## CaAg2SiS4 (I222)
DFT-PBEsol results
atomic volume: 20 Å³ per atom

## Pt<sub>3</sub>Ag (R-3m)
DFT-r2SCAN results
atomic volume: 16 Å³ per atom
experiment: Pt3Ag (Pm-3m): volume = 14.83 Å³/atom (diffraction)

## Zr<sub>3</sub>MnIn<sub>6</sub> (Pm)
DFT-PBEsol results
atomic volume: 21 Å³ per atom

## Ga<sub>8</sub>Al<sub>4</sub>AsPSb<sub>10</sub> (Cm)
DFT-r2SCAN results
atomic volume: 28 Å³ per atom

## Pd<sub>4</sub>Ag<sub>2</sub>Au (C2)
EAM (force field) results
atomic volume: 16 Å³ per atom

## ZnGe<sub>2</sub>O<sub>5</sub> (C2/c)
N12 results
atomic volume: 11 Å³ per atom

## ZnSiO3 (Amm2)
DFT-HSE06 results
atomic volume: 13 Å³ per atom
experiment: ZnSiO3 (C2/c): volume = 11.05 Å³/atom (diffraction)

## Hf<sub>2</sub>TeS<sub>3</sub>Cl<sub>4</sub> (Cm)
rev-vdW-DF2 results
atomic volume: 24 Å³ per atom